{"compound": "orthorhombic BiNiO3", "space_group": "#62", "system": "+2% biaxial strain parallel to (001)", "method": "CHGNet 0.3.0 (machine-learned potential)", "volume [Å³ per atom]": 12.0}
{"compound": "trigonal VS2", "space_group": "#164", "method": "PBE+D3(BJ)", "density of states within about 0.2 eV of the Fermi level [states/eV per atom]": 0.685, "mean Fermi velocity [10⁵ m/s]": 3.406}
{"compound": "trigonal HfSnS4", "space_group": "#156", "system": "+2% biaxial strain parallel to (0001)", "method": "PBE+D3(BJ)", "volume [Å³ per atom]": 22.9}
{"compound": "WMo3Te8", "space_group": "Imm2", "method": "r2SCAN+rVV10", "calculated band gap [eV]": 0.84}
{"compound": "hexagonal MgAuP", "space_group": "#189", "method": "PET-OMat-S (machine-learned potential)", "volume [Å³ per atom]": 17.7}
{"compound": "In2NSb", "space_group": "P-4m2", "method": "GGA-PBE", "remark": "doubtful", "density of states within about 0.2 eV of the Fermi level [states/eV per atom]": 0.389}
{"compound": "monoclinic Sc2AlGa3N6", "space_group": "#6", "method": "GGA-PBEsol", "density [g/cm³]": 5.733, "mean distance to the nearest neighbour [Å]": 2.108, "lattice constant a [Å]": 5.252, "lattice constant b [Å]": 3.052, "lattice constant c [Å]": 7.410, "β of the conventional cell [°]": 90.23}
{"compound": "tetragonal Ga2Al2PAs3", "space_group": "#115", "system": "-0.5% biaxial strain parallel to (001)", "method": "r2SCAN+D3(BJ)-ATM", "mean electron mass [electron masses]": 0.33}
{"compound": "trigonal Fe3Co2Pt", "space_group": "#164", "system": "using the Fe3Co2Ni cell parameters", "method": "vdW-DF2", "net moment [μB per atom]": 2.02}
{"compound": "rhombohedral GeSi3", "space_group": "#160", "system": "P = 4 GPa", "method": "GGA-PBE", "remark": "without LO-TO splitting", "top optical phonon [cm⁻¹]": 506, "experiment": "Si0.75Ge0.25 (diamond-type random alloy, Fd-3m): highest zone-centre phonon 502 cm⁻¹ (film, 300 K, Raman scattering)"}
{"compound": "rhombohedral BaSrO2", "space_group": "#166", "method": "GGA-PBEsol", "density [g/cm³]": 4.164, "mean distance to the nearest neighbour [Å]": 2.342, "lattice constant a [Å]": 4.058, "lattice constant c [Å]": 21.55, "mean distance from the Sr site to its 2 nearest neighbours [Å]": 2.218}
{"compound": "monoclinic Nb3Si3C5", "space_group": "#8", "method": "LDA", "density of states within about 0.4 eV of the Fermi level [states/eV per atom]": 0.194}
{"compound": "rhombohedral NiPt", "space_group": "#166", "method": "GGA-PBEsol", "net moment [μB per atom]": 0.50, "experiment": "Ni0.5Pt0.5 (alloy, Fm-3m): saturation moment per atom 0.22 μB (average moment per atom)"}
{"compound": "tetragonal Hf4CN2", "space_group": "#119", "method": "PET-OMat-S (machine-learned potential)", "bulk modulus [GPa]": 218}
{"compound": "monoclinic MoNb2N3", "space_group": "#12", "method": "r²SCAN", "mean distance from the Mo site to its 6 nearest neighbours [Å]": 2.188}
{"compound": "monoclinic AlGa3N4", "space_group": "#8", "system": "Cm configuration, 46% heteroatomic pairs", "method": "GGA-PBEsol", "density [g/cm³]": 5.446, "mean distance to the nearest neighbour [Å]": 1.915, "lattice constant a [Å]": 10.28, "lattice constant b [Å]": 6.326, "lattice constant c [Å]": 7.512, "β of the conventional cell [°]": 133.2}
{"compound": "orthorhombic SnSi3O8", "space_group": "#71", "system": "+1.5% biaxial strain parallel to (010)", "method": "rigid-ion Morse (force field)", "volume [Å³ per atom]": 9.4}
{"compound": "Cu", "system": "P = 6 GPa", "method": "WC", "density of states within about 0.2 eV of the Fermi level [states/eV per atom]": 0.292, "mean Fermi velocity [10⁵ m/s]": 10.99}
{"compound": "fluorite ThO2", "system": "-1% biaxial strain parallel to (001)", "method": "PBEsol+D3(BJ)-ATM", "volume [Å³ per atom]": 13.9, "experiment": "unstrained ThO2 (Fm-3m): volume 14.63 Å³/atom (diffraction)"}
{"compound": "hexagonal InS", "space_group": "#194", "method": "r2SCAN+rVV10+SOC", "bulk modulus [GPa]": 32}
{"compound": "NbW7", "space_group": "Cmmm", "method": "MACE-MPA-0 (machine-learned potential)", "energy of formation [eV per atom]": -0.03}
{"compound": "cubic FeCoMn2", "space_group": "#216", "system": "-2% biaxial strain parallel to (111)", "method": "MEAM (force field)", "energy relative to the unstrained cell [meV/atom]": 10.36, "mean in-plane stress, positive in tension [GPa]": -7.240}
{"compound": "tetragonal Ba2TiSnO6", "space_group": "#123", "method": "rigid-ion Morse (force field)", "volume [Å³ per atom]": 13.4}
{"compound": "trigonal B2Al4AsPSb4", "space_group": "#156", "method": "PET-OMAD-S+D3(BJ) (machine-learned potential)", "bulk modulus [GPa]": 73}